## KLaI4 (space group P4/mmm)
DFT-HSE06 results
enthalpy of formation: -1.72 eV/atom

## Sn4Ge3Si3 (space group Imm2), -3% biaxial strain in the (001) plane
PET-OMat-S (machine-learned potential) results
average volume per atom: 26.5 A^3/atom

## AgGa6Sn (space group P4/mmm)
PET-MAD-S 1.6 (machine-learned potential) results
minimum optical phonon frequency ω_min at the Γ point (imaginary modes negative): -53.47 1/cm

## Fe7Ni (space group Pmmm), biaxially strained by -1.5% in the (001) plane
DFT-r2SCAN results
average volume per atom: 11.4 A^3/atom

## MnFe2Ga (space group P4/mmm)
PET-OMat-S (machine-learned potential) results
average volume per atom: 12.2 A^3/atom

## Mo4GaPbC2 (space group P-6m2)
PET-MAD-S 1.6 (machine-learned potential) results
elastic constant C44: 44.68 GPa
Poisson's ratio (Voigt–Reuss–Hill average): 0.353
speed of sound (longitudinal, polycrystalline): 5.138 km s⁻¹
polycrystalline shear wave velocity: 2.449 km s⁻¹
Debye temperature from elastic constants: 337.9 K

## MoPO5 (space group C2/c), at p = 6 GPa
DFT-PBEsol results
average volume per atom: 11.3 A^3/atom
lab value: MoPO5 (Cc) at ambient pressure: volume = 12.23 Å³/atom (300 K, diffraction)

## ordered Mg0.25Zn0.25Hg0.5Te (space group I-42m), biaxially strained by +3% in the (001) plane
MACE-MPA-0 (machine-learned potential) results
energy difference ΔE with respect to the unstrained lattice: 7.665 meV atom⁻¹
average in-plane stress (tensile positive): 1.168 GPa

## LuInO3 (space group Cmc21)
DFT-r2SCAN results
remark: doubtful: it includes the strain energy of another functional's geometry
enthalpy of formation: -2.77 eV/atom

## Cd2CoPtN (space group P4/mmm)
PET-OMat-S (machine-learned potential) results
remark: without LO-TO splitting
highest phonon wavenumber at q = 0 (without LO–TO splitting): 906 1/cm

## UIr2Si2 (space group P4/nmm)
AM05 results
remark: not the ground state
density of electronic states g(E) within roughly 0.2 eV on either side of the Fermi level: 1.563 states/eV per atom
spin polarization P close to the Fermi level: 71.24 %
largest on-site spin moment: 1.039 μ_B
lab value: ordered moment = 0.1 μB (for U, neutron diffraction)

## La2NiHfO6 (space group R-3)
HSEsol results
remark: not the ground state
largest on-site spin moment: 1.740 μ_B

## TaS2 (tantalum disulfide) (space group Pa-3)
rev-vdW-DF2 results
enthalpy of formation: -0.78 eV/atom
lab value: TaS2 (phase not stated): formation enthalpy = -354 kJ/mol (298.15 K)

## NbMo5N3 (space group P3m1)
DFT-r2SCAN results
enthalpy of formation: -0.39 eV/atom

## Nb5MnPt4 (space group P4/mmm), on the lattice of Nb5MnRh4
HISS results
theoretical band gap: 0.00 eV

## bcc antimony
HSEsol results
average volume per atom: 25.4 A^3/atom
lab value: Sb (R-3m): volume = 29.99 Å³/atom (78 K, diffraction)

## Fe2PtAgNi4 (space group P4/mmm)
DFT-PBEsol results
minimum optical phonon frequency ω_min at the Γ point (imaginary modes negative): 120.4 1/cm

## TiCo3Ni5 (space group Imm2)
DFT-r2SCAN results
remark: doubtful
density of electronic states g(E) within roughly 0.2 eV on either side of the Fermi level: 0.902 states/eV per atom
spin polarization P close to the Fermi level: -67.40 %
largest on-site spin moment: 1.832 μ_B

## ordered Cd0.5Hg0.5S0.5Se0.5 (space group P3m1), biaxially strained by -2.4% in the (0001) plane
Stillinger-Weber (force field) results
minimum optical phonon frequency ω_min at the Γ point (imaginary modes negative): 67.91 1/cm

## CoAg3Au3In5 (space group P3m1)
WC results
net magnetization: 0.14 μB/atom

## C4H4GaI3N2 (space group P-1), biaxially strained by -0.8% in the (001) plane
HSE06+D3(BJ) results
theoretical band gap: 3.30 eV

## LiZrCoPb (space group P4222)
BEEF-vdW results
remark: doubtful: it includes the strain energy of another functional's geometry
relative energy vs. F-43m ordering: 133.2 meV atom⁻¹

## Hf2ZrCrN4 (space group Pmmm)
DFT-r2SCAN results
average volume per atom: 11.2 A^3/atom

## Cu2ZnSiS2Se2 (space group Fmm2), at p = 4 GPa
MS2 results
m_h* (harmonic average over directions): 0.481 m_e

## MgVPO6 (space group Cm)
DFT-HSE06 results
average P-site bond length (4 nearest neighbors): 1.614 angstrom

## LaY3Ag2 (space group P4/mmm), +3.6% [110] uniaxial strain
WC results
density of electronic states g(E) within roughly 0.2 eV on either side of the Fermi level: 1.181 states/eV per atom

## ZnAl2S4 (zinc thioaluminate) (space group P-3m1)
B1WC results
theoretical minimum vertical band gap: 2.067 eV

## ordered Ga0.375Al0.625P0.125As0.875 (space group R3m), at p = 1.5 GPa
DFT-HSE06 results
theoretical band gap: 1.94 eV

## MgCoPt2B (space group P4/mmm)
PET-OMat-S (machine-learned potential) results
enthalpy of formation: -0.41 eV/atom

## Zr3TaSn2 (space group P-3m1)
RPA@r2SCAN results
enthalpy of formation: -0.40 eV/atom

## hexagonal Mn3Ge (space group P6_3/mmc), uniaxially strained by +1.5% along [0001], zero transverse strain
PBEsol+DMFT results
largest local d moment surviving at long times in the paramagnet: 3.179 μ_B
max. d-shell μ_inst: 3.432 μ_B

## Nb16CuPt (space group Cmmm), biaxially strained by +2.4% in the (010) plane
DFT-r2SCAN results
density of electronic states g(E) within roughly 0.4 eV on either side of the Fermi level: 0.956 states/eV per atom
energy difference ΔE with respect to the unstrained lattice: 12.17 meV atom⁻¹
average in-plane stress (tensile positive): 4.275 GPa